Calculated properties

monoclinic H$_{4}$MnO$_{2}$Br$_{2}$ [C2/m, No. 12] (+1% strain applied along the [010] axis) was studied in r²SCAN+rVV10 (remark: not the ground state), where its max. atomic spin moment m$_{s}$ equals 4.539 Bohr magnetons.
monoclinic Sn$_{4}$SSe$_{3}$ [Pm, No. 6] was studied in GGA-PBE, where its hole effective mass m$_{h}$* harmonically averaged over directions equals 0.505 m_e.
hexagonal germanium dioxide (+0.75% strain applied along the [1$\bar{1}$00] axis) was studied in WC, where its average volume per atom equals 13.3 Å3/atom. Experimentally, unstrained GeO2 (P3221) has a volume of 13.53 Å³/atom (diffraction).
PbCd4Se5 [Imm2] (+1.5% biaxial strain in the (010) plane, other dimensions held) was studied in WC, where its hole effective mass m$_{h}$* harmonically averaged over directions equals 1.764 m_e.
Within HSE06@PBE, tetragonal CsKMgSe$_{2}$ [P$\bar{4}$m2, No. 115] is found to have a calculated minimum direct band gap of 2.768 eV.
monoclinic SnGe$_{2}$O$_{6}$ [C2/c, No. 15] (+0.5% equibiaxial strain in (001)) was studied in GGA-PBEsol, where its distance from Sn to its farthest first-shell neighbor equals 2.151 Å and its out-of-plane strain ε$_{⊥}$ for the (001) orientation equals -0.250 %.
orthorhombic disilicon dinitride oxide [Cmc2$_{1}$, No. 36] (ε = +2% along [100], all other strain components zero) was studied in GW (G0W0 from PBE), where its calculated electronic band gap equals 6.75 eV.
Within HSEsol, monoclinic SrC$_{2}$N$_{2}$S$_{2}$ [C2/c, No. 15] (-2.4% strain applied along the [010] axis) is found to have a calculated minimum direct band gap of 4.878 eV.
B2 LaMg [Pm-3m] (+0.5% biaxial strain in the (110) plane) was studied in PET-OMAD-S (machine-learned potential), where its energy difference ΔE with respect to the unstrained lattice equals 0.263 meV/atom and its ⟨σ$_{∥}$⟩ (tension positive) equals 0.307 GPa.
Within PBE+U, rhombohedral Fe$_{2}$OSe [R$\bar{3}$m, No. 166] is found to have a density of states within about 0.2 eV of the Fermi energy of 0.625 states/eV per atom, a mean Fermi velocity ⟨v$_{F}$⟩ of 2.125 10⁵ m/s, an electron spin polarization in an energy window around E$_{F}$ of -58.97 % and a max. atomic spin moment m$_{s}$ of 3.543 Bohr magnetons.
Within GGA-PBE, monoclinic Zn$_{3}$Al$_{2}$Ge$_{3}$N$_{8}$ [Pm, No. 6] (-1.6% strain applied along the [100] axis) is found to have a density of states within about 0.4 eV of the Fermi energy of 0.138 states/eV per atom.
Within GGA-PBE, monoclinic YGaAl$_{4}$N$_{6}$ [Cm, No. 8] (+0.5% equibiaxial strain in (001)) is found to have a distance from Y to its farthest first-shell neighbor of 2.312 Å and an out-of-plane strain ε$_{⊥}$ for the (001) orientation of -0.361 %.
Within SevenNet-l3i5 (machine-learned potential), rhombohedral Co$_{4}$SiGe$_{3}$ [R3, No. 146] is found to have an E$_{f}$ of -0.33 eV atom⁻¹.
trigonal Nb$_{4}$S$_{3}$Se$_{4}$Te [P3m1, No. 156] was studied in optB88-vdW, where its E$_{f}$ equals -0.95 eV atom⁻¹.
A sheet of AlCl3 (-1% biaxial strain in its plane) was studied in WC, where its calculated minimum direct band gap equals 5.579 eV.
ScAlO3 [R32] (+1% uniaxial strain along [0001]) was studied in GGA-PBEsol, where its calculated electronic band gap equals 4.42 eV.
hexagonal zirconium nitride [P6$_{3}$/mmc, No. 194] was studied in PET-MAD-S 1.6 (machine-learned potential), where its average volume per atom equals 12.6 Å3/atom. As measured, ZrN (Fm-3m) has a volume of 11.99 Å³/atom (diffraction).
monoclinic LiPO$_{2}$H$_{2}$ [C2/m, No. 12] was studied in LDA, where its hole effective mass m$_{h}$* harmonically averaged over directions equals 3.221 m_e.
Within LDA, monoclinic Ag$_{2}$Cu$_{3}$AuSn$_{2}$ [Pm, No. 6] (+0.5% equibiaxial strain in (001)) is found to have an a-axis lattice constant of 4.976 Å, a cell length b of 4.480 Å, a unit-cell parameter c of 5.634 Å, a calculated density of 11.12 g cm⁻³, a mean nearest-neighbour (NN) spacing of 2.720 Å and a minimum first-shell coordination distance d$_{min}$ of Cu of 2.672 Å.
chalcopyrite zinc germanium arsenide [I$\bar{4}$2d, No. 122] (+4.5% (001) biaxial strain, out-of-plane dimension fixed) was studied in GGA-PBEsol, where its energy difference ΔE with respect to the unstrained lattice equals 38.16 meV/atom and its ⟨σ$_{∥}$⟩ (tension positive) equals 5.623 GPa.
Within LDA, orthorhombic HfZrGa [Ima2, No. 46] is found to have an E$_{f}$ of -0.47 eV atom⁻¹.
monoclinic Li$_{2}$MnV$_{3}$O$_{10}$ [Pm, No. 6] was studied in PBE+U, where its average volume per atom equals 12.6 Å3/atom.
Within GGA-PBEsol, orthorhombic manganese telluride [Cmcm, No. 63] (+2.4% strain applied along the [010] axis) is found to have an a-axis lattice constant of 3.857 Å, a cell length b of 7.568 Å, a unit-cell parameter c of 5.691 Å, a calculated density of 7.298 g cm⁻³, a mean nearest-neighbour (NN) spacing of 2.728 Å and a minimum first-shell coordination distance d$_{min}$ of Te of 2.728 Å. In experiments on unstrained MnTe (hexagonal, P63/mmc), the density is 6 g/cm³ (298 K).
Within SevenNet-l3i5 (machine-learned potential), tetragonal RuNiAl$_{3}$ [I4mm, No. 107] (remark: without LO-TO splitting) is found to have a maximum zone-center phonon frequency (no LO-TO splitting) of 411 1/cm.
tetragonal GdBi$_{2}$O$_{4}$Br [P4/mmm, No. 123] was studied in LDA, where its max. atomic spin moment m$_{s}$ equals 6.963 Bohr magnetons.
monoclinic Ga$_{3}$AlN$_{2}$P$_{2}$ [Cm, No. 8] (sheared by +0.75% between the [010] and [100] axes) was studied in GGA-PBEsol, where its mean nearest-neighbour (NN) spacing equals 2.046 Å, its minimum first-shell coordination distance d$_{min}$ of N equals 1.877 Å and its distance from N to its farthest first-shell neighbor equals 2.109 Å.
orthorhombic Fe$_{3}$Co$_{2}$Pt [Imma, No. 74] was studied in GGA-PBE, where its a-axis lattice constant equals 3.910 Å, its cell length b equals 6.459 Å, its unit-cell parameter c equals 11.77 Å, its calculated density equals 10.74 g cm⁻³, its mean nearest-neighbour (NN) spacing equals 2.471 Å and its minimum first-shell coordination distance d$_{min}$ of Co equals 2.431 Å.
Within GGA-PBE, orthorhombic Ga$_{3}$Al$_{3}$P$_{4}$As$_{2}$ [Pmm2, No. 25] (+2% strain applied along the [010] axis) is found to have a calculated electronic band gap of 1.18 eV.
CrSe2 [P-3m1] (-3% biaxial strain in the (0001) plane) was studied in vdW-DF-cx, where its density of states within about 0.2 eV of the Fermi energy equals 0.586 states/eV per atom, its mean Fermi velocity ⟨v$_{F}$⟩ equals 3.465 10⁵ m/s, its electron spin polarization in an energy window around E$_{F}$ equals 75.44 % and its max. atomic spin moment m$_{s}$ equals 2.398 Bohr magnetons.
monoclinic manganese tungstate [P2/c, No. 13] (magnetic moments reversed on every other (001) plane) was studied in GGA-PBEsol, where its max. atomic spin moment m$_{s}$ equals 4.235 Bohr magnetons and its ΔE vs. FM start equals -56.56 meV per Mn atom. As measured, MnWO4 (wolframite, monoclinic P2/c) has an ordered moment of 4.5 μB (for Mn, 9 K, neutron diffraction).
Within MACE-MPA-0 (machine-learned potential), monoclinic Ga$_{3}$PAs$_{2}$ [Cm, No. 8] is found to have a lowest optical phonon frequency at Γ (imaginary shown as negative) of 69.66 1/cm.
orthorhombic AgCu$_{3}$O$_{2}$ [Cmce, No. 64] (+2% (001) biaxial strain, out-of-plane dimension fixed) was studied in r²SCAN+D3(BJ), where its calculated electronic band gap equals 0.73 eV.